ordered Hf$_{0.75}$Zr$_{0.25}$O$_{2}$ (P-42m) (+0.5% uniaxial strain along [001]) was studied in GGA-PBE, where its volume equals 11.4 Å³ per atom. ordered AlP$_{0.25}$As$_{0.5}$Sb$_{0.25}$ (Pmm2) (+1% uniaxial strain along [001]) was studied in GGA-PBEsol, where its volume equals 23.8 Å³ per atom. Within EAM (force field), Ni$_{3}$Fe (R-3m) (at 9 GPa) is found to have a volume of 10.3 Å³ per atom. Experimentally, Ni3Fe (Pm-3m) at ambient pressure has a volume of 11.14 Å³/atom (diffraction). Within GGA-PBE, BeSiN2 (P3m1) is found to have a volume of 8.6 Å³ per atom. In experiments on BeSiN2 (Pna21), the volume is 8.36 Å³/atom (diffraction). Within GFN1-xTB (tight binding), 4H-Ge (P6$_{3}$/mmc) (+3% biaxial strain in the (0001) plane) is found to have a volume of 25.3 Å³ per atom. As measured, unstrained Ge (Fd-3m) has a volume of 22.63 Å³/atom (diffraction). Within CHGNet 0.3.0 (machine-learned potential), ordered W$_{0.5}$Mo$_{0.5}$O$_{3}$ (Amm2) is found to have a volume of 14.6 Å³ per atom. Within DFT-LDA, wurtzite CdTe (P63mc) (-0.5% uniaxial strain along [1-100]) is found to have a volume of 33.5 Å³ per atom. Experimentally, unstrained CdTe (F-43m) has a volume of 34.01 Å³/atom (diffraction). Within GGA-PBE, Sr2HfTiO6 (I4/m) (+1.5% biaxial strain in the (001) plane) is found to have a volume of 13.3 Å³ per atom. CuPt-ordered InP$_{0.5}$As$_{0.5}$ was studied in GGA-PBE, where its volume equals 28.4 Å³ per atom. Within PET-MAD-S 1.6 (machine-learned potential), ordered Sn$_{0.1}$Si$_{0.9}$ (I-4m2) (-1% uniaxial strain along [001]) is found to have a volume of 21.4 Å³ per atom. Within GGA-PBE, KVO$_{2}$S (P4mm) is found to have a volume of 17.2 Å³ per atom. Within GGA-PBE, NbSe2F (Amm2) (at 4 GPa) is found to have a volume of 25.6 Å³ per atom. Within GGA-PBE, ScNbNi$_{2}$ (Pm) (-3% uniaxial strain along [001]) is found to have a volume of 15.3 Å³ per atom. Within MACE-MPA-0 (machine-learned potential), Ni$_{3}$In$_{2}$Bi$_{2}$ (C2/m) (+2.4% biaxial strain in the (010) plane) is found to have a volume of 20.3 Å³ per atom. Within PET-OMat-S (machine-learned potential), Ta3WMo3 (R3m) is found to have a volume of 16.8 Å³ per atom. LaBiAl$_{2}$O$_{6}$ (Fm-3m) was studied in GGA-PBEsol, where its volume equals 10.7 Å³ per atom. ZrPd$_{4}$Te$_{5}$Se$_{5}$ (P3m1) was studied in r²SCAN+rVV10, where its volume equals 23.4 Å³ per atom. Cr$_{2}$TiS$_{4}$ (C2/m) (+2% uniaxial strain along [001]) was studied in GGA-PBEsol, where its volume equals 16.1 Å³ per atom. Bi$_{4}$Ti$_{3}$O$_{12}$ (C2/m) (+0.8% biaxial strain in the (001) plane) was studied in PET-OMat-S (machine-learned potential), where its volume equals 13.6 Å³ per atom. Experiment gives unstrained Bi4Ti3O12 (Fmmm) a volume of 12.97 Å³/atom (diffraction). AuCuSn$_{2}$ (P-3m1) (+3% uniaxial strain along [1-100]) was studied in PET-MAD-S 1.6 (machine-learned potential), where its volume equals 20.9 Å³ per atom. Within GGA-PBE, Li$_{2}$AgSn (F-43m) is found to have a volume of 17.9 Å³ per atom. When it is measured, the volume is 17.58 Å³/atom (diffraction). Within GGA-PBE, ordered Cd$_{0.5}$Zn$_{0.5}$SiO$_{3}$ (R3) is found to have a volume of 10.7 Å³ per atom. Within r²SCAN, Zn$_{2}$Cd$_{4}$SeTe$_{5}$ (Pmm2) (+0.8% biaxial strain in the (010) plane) is found to have a volume of 32.1 Å³ per atom. Within GGA-PBEsol, TiTa (P3m1) (at 3 GPa) is found to have a volume of 17.1 Å³ per atom. Within rev-vdW-DF2, BaInNH$_{2}$ (P-6m2) is found to have a volume of 22.0 Å³ per atom. LaRh$_{2}$InSn (I4mm) was studied in GGA-PBE, where its volume equals 23.0 Å³ per atom. Within PBE+D3(BJ), Ba$_{2}$AuGaCl$_{8}$ (P4mm) is found to have a volume of 27.2 Å³ per atom. ordered Zr$_{0.25}$Ti$_{0.75}$Si$_{0.75}$Ge$_{0.25}$ (Pm) was studied in GGA-PBE, where its volume equals 16.1 Å³ per atom. CsCl-type TiRu (at 6 GPa) was studied in GGA-PBEsol, where its volume equals 13.8 Å³ per atom. Experimentally, TiRu (Pm-3m) at ambient pressure has a volume of 14.47 Å³/atom (diffraction). Within GGA-PBEsol, CuPbH$_{3}$ (Pm-3m) is found to have a volume of 10.2 Å³ per atom. ZnHfO$_{3}$ (R3c) was studied in r²SCAN, where its volume equals 11.5 Å³ per atom. Within DFT-LDA, ordered In$_{0.25}$Ga$_{0.5}$Al$_{0.25}$Sb (Cm) (at 1.5 GPa) is found to have a volume of 28.9 Å³ per atom.